## (010) Si surface (space group C2/m), 7.7 Å thick hydrogen-passivated film
DFT (LDA) results
valence band maximum below the vacuum level: 5.4 eV

## (100) Cd4FeOSe4 surface (space group I-4), t_film = 9.1 Å
DFT-HSE06 results
valence band maximum below the vacuum level: 6.2 eV

## (010) Ba2HgO2Br2 surface (space group C2/m), t_film = 6.4 Å
HISS+SOC results
valence band maximum below the vacuum level: 6.0 eV

## ZnTiO3 (space group Cmc21), (010) surface, 6.8 Å film
r2SCAN+rVV10 results
valence band maximum below the vacuum level: 6.7 eV

## SnGe (space group P63/mmc), (10-11) surface, 10.9 Å film, hydrogen-capped
optB88-vdW results
valence band maximum below the vacuum level: 4.3 eV

## (001) SrBiBS4 surface (space group C2/m), t_film = 14.6 Å
DFT-PBEsol results
valence band maximum below the vacuum level: 5.6 eV

## LuNbO4 (space group C2/m), (001) surface, 13.5 Å film
r2SCAN+D3(BJ)-ATM+SOC results
valence band maximum below the vacuum level: 7.7 eV

## CdMn2Br6 (space group P-31m), sheet, 1 layer
LAK results
valence band maximum below the vacuum level: 6.7 eV

## K2AuAgO4 (space group Amm2), (010) surface, 10.7 Å film
vdW-DF3-opt2 results
valence band maximum below the vacuum level: 4.1 eV

## Pt3S2Se4, sheet
AM05 results
valence band maximum below the vacuum level: 5.9 eV

## (010) MgTe surface (space group Pmmn), t_film = 7.0 Å
SCAN+rVV10 results
valence band maximum below the vacuum level: 5.8 eV

## (11-20) Mg2PbF6 surface (space group P-31m), t_film = 10.6 Å
DFT-PBEsol results
valence band maximum below the vacuum level: 7.7 eV

## (11-20) SrCu2Se2 surface (space group P-3m1), t_film = 4.1 Å
r2SCAN+D3(BJ) results
valence band maximum below the vacuum level: 3.8 eV

## (010) Ag2SiSe3 surface (space group Cmc2_1), t_film = 10.8 Å
DFT-PBEsol results
valence band maximum below the vacuum level: 5.3 eV

## (101) Y2Sc4Sn3O2 surface (space group I4/mmm), t_film = 8.5 Å
r2SCAN+D3(BJ) results
valence band maximum below the vacuum level: 2.9 eV

## CdZn3Se2Te2 (space group Cm), (010) surface, 4.2 Å film
DFT-HSE06 results
valence band maximum below the vacuum level: 6.4 eV

## (11-20) In4NP3 surface (space group P3m1), t_film = 4.0 Å
BEEF-vdW results
valence band maximum below the vacuum level: 5.6 eV

## SrTiN2, (100)-oriented slab, t ≈ 10 Å, outermost Ti atoms replaced with Hf
DFT-HSE06 results
valence band maximum below the vacuum level: 3.4 eV

## CoC4N2H4Cl2 (space group Cmmm), nanosheet, 1 monolayer
DFT-HSE06 results
valence band maximum below the vacuum level: 6.4 eV

## WSSe (space group Pm), sheet, 2 layers
DFT (LDA) results
remark: doubtful
valence band maximum below the vacuum level: 5.5 eV

## LiMgCl2Br (space group P21/m), (010) surface, 11.3 Å film
DFT-r2SCAN results
valence band maximum below the vacuum level: 7.4 eV

## (110) ordered LaAs0.5Sb0.5 surface (space group P4/mmm), t_film = 12.6 Å
HISS+SOC results
remark: doubtful: this k-mesh is coarse for a metal
valence band maximum below the vacuum level: 4.0 eV

## BaAl2S4 (space group I422), (100) surface, 15.3 Å film
DFT (LDA) results
valence band maximum below the vacuum level: 6.3 eV

## (100) Cs2AgBiCl6 surface (space group I4/m), t_film = 11.3 Å
DFT-r2SCAN results
valence band maximum below the vacuum level: 5.8 eV
measured: Cs2AgBiCl6 (Fm-3m): ionisation energy 6 eV (film, UPS)